Computed values

PET-OMAD-S (machine-learned potential) gives Al₆VY (Cmmm, No. 65) (Amm2 ordered phase, 80% dissimilar pairs) a bulk modulus B of 94 GPa. DFT-PBEsol gives N₂VW (P3̄m1, No. 164) a bulk modulus B of 381 GPa. In experiments on Sb (R-3m), the bulk modulus is 38.3 GPa (298 K). DFT (LDA) predicts that bcc Sb has a bulk modulus B of 74 GPa. GFN1-xTB (tight binding) gives As₂Ga₂InP (I4̄m2, No. 119) a bulk modulus B of 63 GPa. SevenNet-l3i5 (machine-learned potential) gives CSTiZn (R3m, No. 160) a bulk modulus B of 54 GPa. DFT (r2SCAN) gives ScCu2AlO4 (P-3m1) a bulk modulus B of 164 GPa. Measurements on unstrained Mg2Ge (Fm-3m) find a bulk modulus of 54.6 GPa (Voigt average from measured stiffnesses). DFT (LDA) predicts that antifluorite Mg2Ge (Fm-3m) (on the lattice of Mg2Si) has a bulk modulus B of 59 GPa. SevenNet-0 (machine-learned potential) predicts that O₆Pb₂SnTi (Amm2, No. 38) has a bulk modulus B of 64 GPa. MACE-MPA-0 (machine-learned potential) gives C₄Nb₂RuW (Pmm2, No. 25) a bulk modulus B of 315 GPa. DFT-PBEsol gives TaNbC2 (Pmma) (on the lattice of TaNbN2) a bulk modulus B of 392 GPa. PET-MAD-S 1.6 (machine-learned potential) gives LiSb (P4/mmm, No. 123) a bulk modulus B of 41 GPa. In experiments on BiSbSe2Te (alloy, R-3m), the bulk modulus is 46.5 GPa (high-pressure X-ray diffraction). SevenNet-l3i5+D3(BJ) (machine-learned potential) gives BiSbSe2Te (R3m) a bulk modulus B of 33 GPa. MACE-MPA-0 (machine-learned potential) gives Mg3Zn2O5 (R-3m) a bulk modulus B of 159 GPa. DFT-PBEsol predicts that GeSi₅ (P3m1, No. 156) has a bulk modulus B of 90 GPa. SevenNet-l3i5 (machine-learned potential) gives GeRu₄Si₃ (R3, No. 146) a bulk modulus B of 136 GPa. PET-OMat-S (machine-learned potential) predicts that BaO₃Ta (Pm3̄m, No. 221) has a bulk modulus B of 174 GPa. MACE-MPA-0 (machine-learned potential) predicts that LiGeNO (Pca21) has a bulk modulus B of 83 GPa. GFN1-xTB (tight binding) gives C₆PbSi₅ (P3m1, No. 156) a bulk modulus B of 184 GPa. Experimentally, CdCO3 (R-3c) has a bulk modulus of 97 GPa. DFT-PBE gives otavite (CdCO3) (R-3c) a bulk modulus B of 89 GPa. In experiments on GaSb (zincblende, F-43m), the bulk modulus is 56.35 GPa (single crystal, 300 K). DFT-PBEsol gives wurtzite GaSb a bulk modulus B of 52 GPa. PBEsol+U gives Ag₂S (Cmcm, No. 63) (remark: doubtful: it relaxed to a cell whose proportions differ from the given one's by over 8%) a bulk modulus B of 33 GPa. DFT-PBEsol predicts that AlAuGa (F4̄3m, No. 216) has a bulk modulus B of 107 GPa. DFT (LDA) gives LiScSe₂ (Imma, No. 74) a bulk modulus B of 66 GPa. MACE-MPA-0+D3(BJ) (machine-learned potential) gives Mo4S7Se (Cm) a bulk modulus B of 82 GPa.